First-principles data

Crystal & Symmetry & experimental value & Theory & V/N [Å3/atom] \\
\hline
VSnS₄ & Pmn2₁, no. 31 & - & r2SCAN+rVV10 & 20.8 \\
AuCu4Ag2In2 & C2/m & - & DFT-LDA & 14.9 \\
Sc₃As₂Te & C2/m, no. 12 & - & DFT-LDA & 20.8 \\
BiSbSSe2 & Pm & - & BEEF-vdW & 30.0 \\
Ta₃VMn₄Co₈ & Pm-3m, no. 221 & - & MACE-MPA-0 (machine-learned potential) & 13.0 \\
Mg4Rh2Ag3 & P-3m1 & - & mBEEF & 16.1 \\
NaCuTiF₆ & P312, no. 149 & - & HSE06 hybrid DFT & 12.7 \\
BaS & P6₃/mmc, no. 194 & BaS (Fm-3m): volume = 32.58 Å³/atom (diffraction) & MACE-MPA-0 (machine-learned potential) & 33.6 \\
Sc6As2PSb2Bi & C2/m & - & r2SCAN meta-GGA & 22.8 \\
NbSn₂ & I4/mcm, no. 140 & NbSn2 (Fddd): volume = 22.12 Å³/atom (diffraction) & r2SCAN+rVV10 & 22.2 \\
In₂Sb₂Te₅S & Cm, no. 8 & - & r2SCAN+D3(BJ)-ATM & 31.1 \\
Li₂IrBr₄Cl₂ & P-1, no. 2 & - & rev-vdW-DF2 & 23.0 \\